Calculated properties

Q: What does PBE give for 1:2 ordered perovskite Ba3MgNb2O9?
A: The calculated Eg (direct) is 3.025 eV.

Task: estimate the r²SCAN result for SnGe4Si [Imm2, #44] (+2% (001) biaxial strain) (remark: doubtful: the gap is so narrow that the bands may be crossed or inverted).
Answer: calculated Eg (direct) 0.104 eV

Q: What does r²SCAN+rVV10 give for CdSnO2 [P4/nmm, #129]?
A: The calculated Eg (direct) is 1.313 eV.

Q: What does PBE0 give for Bi2AuCuS4 [Pm, #6] (remark: doubtful: the step to a band edge, which was taken from another method's bands, may not hold here)?
A: The calculated Eg (direct) is 1.472 eV.

Q: What does HSE06 give for FeSeS [Pmn2_1, #31] (-1.2% (100) biaxial strain)?
A: The calculated Eg (direct) is 2.291 eV.

In the lab, unstrained LiF (Fm-3m) shows a band gap of 13.7 eV (single crystal, optical absorption).
Q: What does GW (G₀W₀@PBE) give for wurtzite LiF [P63mc] (+2% biaxial strain in the (0001) plane, other dimensions held)?
A: The calculated Eg (direct) is 11.74 eV.

Q: What does rev-vdW-DF2 give for In3GaSe4 [P3m1, #156] (+0.5% (0001) biaxial strain) (remark: doubtful: the gap is so narrow that the bands may be crossed or inverted)?
A: The calculated Eg (direct) is 0.121 eV.

Task: estimate the B3LYP result for SnSSe [P2/m] (+3% uniaxial strain along [001], other dimensions held).
Answer: calculated Eg (direct) 1.963 eV

Q: What does LAK give for CaMgTe4 [P2_1/c, #14]?
A: The calculated Eg (direct) is 2.016 eV.

Experiment gives Al0.5In0.5P (alloy, F-43m) a smallest direct gap of 2.69 eV (film, 5 K).
Task: estimate the GLLB-SC result for InAlP2 [P3m1, #156].
Answer: calculated Eg (direct) 2.704 eV

Experimentally, unstrained CdCl2 (R-3m) has a band gap of 6.4 eV (single crystal, near-normal-incidence reflectance).
Task: estimate the PBE+D3 result for CdCl2 [R-3m, #166] (+2% (0001) biaxial strain).
Answer: calculated Eg (direct) 3.278 eV

Q: What does HSE06@PBE give for Rb6ClBr5 [C2/m, #12] (+1% (100) biaxial strain)?
A: The calculated Eg (direct) is 5.223 eV.

Q: What does HSEsol give for Sc2GaN3 [P-6m2, #187]?
A: The calculated Eg (direct) is 1.918 eV.

When Ga0.75Al0.25As (alloy, F-43m) is measured, the band gap is 1.81 eV (film, 300 K, direct, reflectivity).
Q: What does HSE06@PBE give for Ga3AlAs4 [Pm] (+1% biaxial strain in the (001) plane)?
A: The calculated Eg (direct) is 1.355 eV.

Task: estimate the PBE result for HfGeO4 [I4_1/a, #88].
Answer: calculated Eg (direct) 4.419 eV

Q: What does PBE+D3 give for Al3P2As [P3m1]?
A: The calculated Eg (direct) is 2.396 eV.